DFT results

Compound  Symmetry  Functional  Volume [Å3/atom]  measured
osbornite (titanium mononitride)  -  r²SCAN  9  volume 9.51 Å³/atom (diffraction)
ZnFe6  No. 166  r²SCAN  12  -